Computed values

Crystal; Symmetry; Case; expt.; Method; Remark; Result
hexagonal Li5Ni; P-62m; -; -; DFT (r2SCAN); without LO-TO splitting; highest zone-center phonon 435 cm-1
rhombohedral CdPbF6; R-3; +3% (0001) biaxial strain; -; DFT-PBEsol; -; "energy relative to the unstrained cell 0.850 meV/atom; mean in-plane stress, positive in tension 0.277 GPa"
orthorhombic Pb2HfOS3; Immm; -; -; MACE-MPA-0 (machine-learned potential); without LO-TO splitting; highest zone-center phonon 444 cm-1
cubic Mg6Ga2N; Fm-3m; -; -; DFT-PBEsol; -; bulk modulus 56 GPa
monoclinic Rb2YScSe4; P2/m; uniaxial strain ε = +1.2% along [001]; -; DFT-PBEsol; -; static dielectric constant 15
tetragonal Fr2GeCl4; I4/mmm; -; -; DFT-PBEsol; -; bulk modulus 20 GPa
orthorhombic BaBiO2I; Cmcm; -; volume = 24.69 Å³/atom (diffraction); DFT-PBEsol; -; volume 24 Å³/atom
NaCd2InSe4; I-42m; -; -; r²SCAN+D4; -; electron effective mass 0.15 m_e